DFT-r2SCAN run on La3Pt in Cmcm finished: zz component of the Pt electric-field-gradient tensor in its principal axis system = 26.6 ×10²¹ V/m², EFG asymmetry parameter η at the Pt site = 0.11
G0W0@r2SCAN run on CuInTe2 in I-42d, on the r2SCAN+rVV10 structure finished: calculated direct band gap = 0.97 eV [measured: band gap 0.95 eV]
DFT-r2SCAN run on tetragonal MgPt2Au in I4/mmm finished: zz component of the Au electric-field-gradient tensor in its principal axis system = -14.3 ×10²¹ V/m², EFG asymmetry parameter η at the Au site = 0.00, magnitude of the Au quadrupole coupling constant = 189 MHz, highest pure quadrupole resonance frequency of gold = 94.6 MHz
r2SCAN+rVV10 run on film of KBr(100) [Fm-3m] on GeO2(10-11) [P3121] finished: work of separation W_sep = 0.21 J/m², minimum interfacial distance = 2.72 Å, interface dipole = -0.17 eV